First-principles data

crystal  symmetry  case  functional  remark  result  measured
BeNi(110)  Pm3̄m  d_slab = 7.3 Å  DFT (r2SCAN)  -  avg. NN distance r_NN 2.217 Å; vertical distance between the film's topmost and bottommost nuclei 5.583 Å; shortest interatomic distance 2.196 Å  -
HfSn₂S₆  C2/m  nanosheet, 1 monolayer  DFT (PBE)  -  ionization energy 6.86 eV  -
WN  P6₃mc  -  rSCAN  doubtful: it includes the strain energy of another functional's geometry  formation energy -0.16 eV/atom  WN (phase not stated): formation enthalpy = -24 kJ/mol
Sn₂GeSiO₈  Cmm2  Al substituting for Sn (site 2 of 2), on 1 of 4 sublattice sites  PBE+D3(BJ)  doubtful: it includes the strain energy of another functional's geometry  substitution energy E_sub -1.93 eV  -
MgCdSe2  R3m  (11-20) surface, 6.4 Å film  hybrid DFT (HSE06)  -  ionization energy 6.42 eV  -
HfZrTaSe₆  Cm  nanosheet, 1 monolayer  PBE+D3(BJ)  -  WF 4.94 eV  -
InAlS₂O  C2  -  DFT (PBEsol)  -  formation energy -1.20 eV/atom  -
InPbTe2  R-3m  Sb substituting for In, 1 in 7  DFT (r2SCAN)  doubtful: it includes the strain energy of another functional's geometry  substitution energy E_sub 0.79 eV  -
orthorhombic NiGe(100)  Pnma  d_slab = 5.3 Å  DFT (LDA)  -  WF 4.48 eV  -
rutile TiO₂  -  N substituting for O, on 1 of 16 sublattice sites  DFT (PBEsol)  -  substitution energy E_sub 4.98 eV  -
VPtNi  Imm2  -  PET-OMat-S (machine-learned potential)  -  bulk modulus B_0 222 GPa  -
SnHgSeTe  R3m  -  PBE+D3(BJ)  -  unit-cell edge length a 4.353 Å; unit-cell parameter c 23.89 Å; D_calc 6.683 g/cm^3; avg. NN distance r_NN 2.787 Å; mean spacing of neighbouring layers 7.962 Å  -
Ge2SbAuTe5  P3m1  -  DFT (PBE)  -  N(E) within ~0.2 eV of E_F 0.655 states/eV per atom  -
ordered Sr₀.₅Ca₀.₅  Pm3̄m  -  DFT (PBE)  doubtful  N(E) within ~0.4 eV of E_F 1.364 states/eV per atom  -
Pd₂Se₂TeS  P2₁  -  revTPSS  doubtful: the cell and its end members may not have kept one structure  alloy formation enthalpy from the Pca21 parent compounds PdSeS and PdSeTe 37.21 meV/atom  -
MgSiN₂  R3m  -  HSE06@PBE  -  computed band gap 2.85 eV  MgSiN2 (wurtzite-type superstructure, orthorhombic, Pna21): band gap = 5.6 eV (powder, X-ray absorption and emission spectroscopy)
Ga₂Al₃As₃Sb₂  R3m  -  PET-OMat-S (machine-learned potential)  without LO-TO splitting  ω_max(Γ) 358 cm-1  -
ZnAlGaSe₄  I4̄  Cd substituting for Ga, on 1 of 5 sublattice sites  DFT (PBEsol)  -  computed largest gap near E_F 1.792 eV; computed E_LUMO − E_HOMO 0.000 eV  -
Ba₂BiNbO₆  I4/m  -  DFT (PBEsol)  -  mean atomic volume 15.5 Å3/atom  -
ordered Cd₀.₂Zn₀.₈S  R3m  -  PET-MAD-S 1.6 (machine-learned potential)  -  formation energy -0.97 eV/atom  -
CaHBr  P4/nmm  nanosheet, number of layers: 2  HSE06@PBE  -  ionization energy 7.53 eV  -
ordered Hf₀.₂₅Ti₀.₇₅O₂  Cm  -  DFT (PBEsol)  -  unit-cell edge length a 12.41 Å; unit-cell edge length b 3.794 Å; unit-cell parameter c 6.637 Å  -
epsilon-Fe(0001)  -  d_slab = 7.6 Å  DFT (PBE)  doubtful  N(E) within ~0.2 eV of E_F 1.788 states/eV per atom  -
Y3InC  Pm-3m  neutral In vacancy, 35-atom cell, from the pure elements  DFT (r2SCAN)  -  defect formation enthalpy ΔH_f 4.32 eV  -
ordered Si₀.₅Ge₀.₅(100)  I4̄m2  H-terminated 7.9 Å slab  SevenNet-l3i5 (machine-learned potential)  -  γ (relative to bulk and molecular H₂) 0.295 J/m^2  -
TiTaC₂(101̄0)  R3̄m  d_slab = 4.5 Å  PET-OMAD-S (machine-learned potential)  -  surface energy γ 4.33 J/m^2  -
Zr₄H₇O  P4̄3m  -  DFT (r2SCAN)  doubtful  N(E) within ~0.4 eV of E_F 0.285 states/eV per atom  -
LaAu  Cmcm  -  vdW-DF-C09  -  N(E) within ~0.4 eV of E_F 0.836 states/eV per atom  -
AlInGa₂P₃As  Pm  -  GFN1-xTB (tight binding)  -  bulk modulus B_0 69 GPa  -
Ti  P6/mmm  -  DFT (PBE)  -  mean atomic volume 17.1 Å3/atom  Ti (P63/mmc): volume = 17.66 Å³/atom (diffraction)
LiMnAs(100)  P4/nmm  d_slab = 3.8 Å  DFT (r2SCAN)  not the ground state  magnetic moment per atom 1.26 Bohr magnetons per atom  -
Hf₂ZrCN₂  P3m1  neutral Hf monovacancy (next to 3 C and 3 N), supercell size: 24 atoms  DFT (r2SCAN)  -  average outward relaxation of the first-neighbor shell around the defect 0.108 Å; largest host-atom relaxation distance 0.127 Å  -